First-principles data

Formula  Symmetry  System  Theory  Remark  Result  experimental value
trigonal ScInSiS  P3m1  -  r²SCAN+rVV10  -  softest optical mode frequency at q = 0 (negative if unstable) 72.02 cm⁻¹  -
luberoite (Pt5Se4)  -  -1.5% biaxial strain parallel to (001)  DFT (r2SCAN)  -  maximum distance from Pt to its first-shell neighbors 2.692 Å; out-of-plane strain normal to (001) 1.502 %  -
tetragonal WMo5  P4/mmm  under uniaxial strain of -0.8% in the [001] direction  MACE-MPA-0 (machine-learned potential)  -  energy relative to the unstrained structure 1.345 meV/atom; uniaxial stress (tension positive) -3.407 GPa  -
monoclinic InAl2N3  Cm  (010) biaxial strain, ε∥ = +3%, ε⊥ = 0  DFT (PBEsol)  -  mean nearest-neighbour distance 1.963 Å; distance from nitrogen to the closest atom in its first coordination shell 1.878 Å; maximum distance from N to its first-shell neighbors 2.206 Å  -
trigonal SrMg2Sb2  P-3m1  -  PET-MAD-S 1.6 (machine-learned potential)  -  incompressibility 38 GPa  -
trigonal SnSi5C6  P3m1  under uniaxial strain of -1% in the [0001] direction  DFT (PBE)  -  lattice parameter along the a axis 3.181 Å; lattice constant c 15.52 Å; mass density 4.045 g cm⁻³; mean nearest-neighbour distance 1.897 Å; distance from tin to the closest atom in its first coordination shell 2.054 Å; maximum distance from Sn to its first-shell neighbors 2.194 Å  -
trigonal Pb3MgNb2O9  P-3m1  -  revPBE  doubtful  harmonic mean of the directional hole effective masses 0.523 m₀  -
Pt  Fm-3m  -  DFT (PBE)  -  elastic constant C44 65.38 GPa; isotropic Poisson ratio (VRH) 0.395; longitudinal sound velocity vl (polycrystalline) 3.960 km s⁻¹; aggregate shear-wave velocity VS 1.649 km s⁻¹; Debye temperature from elastic constants 222.2 K  C44 76 GPa (fcc), Poisson's ratio 0.38 (fcc), longitudinal speed of sound 4.08 km/s (polycrystal), transverse speed of sound 1730 m/s (293 K), Debye temperature 225 K
4H-SiC  P63mc  +4.5% biaxial strain in the (0001) plane  PET-OMat-S (machine-learned potential)  -  volume per atom 11.4 Å³/atom  unstrained SiC (R3m): volume 10.35 Å³/atom (diffraction)
monoclinic ScCu2InO4  C2/m  +2.4% biaxial strain parallel to (100)  DFT (PBEsol)  -  lattice parameter along the a axis 11.43 Å; lattice parameter b 3.335 Å; lattice constant c 5.806 Å; mass density 5.347 g cm⁻³; mean nearest-neighbour distance 1.904 Å; distance from oxygen to the closest atom in its first coordination shell 1.813 Å  -
monoclinic TaRuS4  P21/c  -  revPBE  -  electronic DOS in a window of about ±0.4 eV centered on the Fermi energy 0.500 states/eV per atom  -
tetragonal Sn2FeTaO6  P4/mmm  -  DFT (PBE)  not the ground state  magnetic moment per atom 0.40 μB/atom  -
tetragonal Ga2AlPAs2  I-4m2  -3.6% biaxial strain parallel to (100)  DFT (PBEsol)  -  lattice constant c 16.16 Å; mass density 4.616 g cm⁻³; mean nearest-neighbour distance 2.364 Å; distance from arsenic to the closest atom in its first coordination shell 2.390 Å; maximum distance from As to its first-shell neighbors 2.422 Å; out-of-plane strain normal to (100) 2.452 %  -
monoclinic ordered Sn0.25Ge0.5Si0.25O2  Pm  under uniaxial strain of -4.5% in the [010] direction  HSE06@PBE  -  theoretical minimum direct band gap 3.978 eV  -
rhombohedral TaNb2C3  R32  uniaxially strained by +3% along [0001], zero transverse strain  PET-MAD-S 1.6 (machine-learned potential)  -  softest optical mode frequency at q = 0 (negative if unstable) 123.6 cm⁻¹  -
rhombohedral CdGa5P4  R3m  -  SevenNet-0 (machine-learned potential)  -  elastic constant C44 18.27 GPa; isotropic Poisson ratio (VRH) 0.332; longitudinal sound velocity vl (polycrystalline) 4.386 km s⁻¹; aggregate shear-wave velocity VS 2.201 km s⁻¹; Debye temperature from elastic constants 261.7 K  -